Compound  Symmetry  System  Functional  Remark  Result  experimental value
In3Ga3AsN5  Pm  -  GFN1-xTB (tight binding)  -  lowest optical phonon at the zone centre (negative if imaginary) 12.70 cm⁻¹  -
GaSeS  No. 2  -  DFT (LDA)  -  shear modulus (Hill average) 19.00 GPa; Young's modulus (Hill average) 48.98 GPa; Poisson's ratio (Hill average) 0.289  -
RhCu7  No. 187  at 7.5 gigapascals  DFT-PBEsol  -  volume 12.4 Å³ per atom  -
Ti5Al11  No. 99  -  DFT-PBEsol  -  formation energy -0.42 eV per atom  -
Ga7N2P5  No. 119  -  AM05  doubtful: it includes the strain energy of another functional's geometry  formation energy -0.27 eV per atom  -
La6C2SnSb  No. 225  -  AM05  -  formation energy -0.52 eV per atom  -
Sc4SbTe3S  No. 8  -  GAM  -  density of states within about 0.2 eV of the Fermi level 0.321 states/eV per atom  -
palladium  No. 225  -  GFN1-xTB (tight binding)  -  volume 15.8 Å³ per atom  volume = 14.71 Å³/atom (diffraction)
TaWSi2  No. 166  -  DFT-r2SCAN  -  density of states within about 0.2 eV of the Fermi level 0.692 states/eV per atom; mean Fermi velocity 4.890 10⁵ m/s  -
KBe2BO3Cl2  No. 155  -  WC  -  calculated smallest direct gap 5.742 eV  -
Hf4GaS8  No. 216  -  BLYP  -  bulk modulus 37 GPa  -
Ta2Nb2C3  No. 12  -  PBEsol+DMFT  -  largest lasting moment of a d shell in the paramagnet 0.094 μB; largest instantaneous moment of a d shell 1.683 μB; mass enhancement of the quasiparticles 1.050  -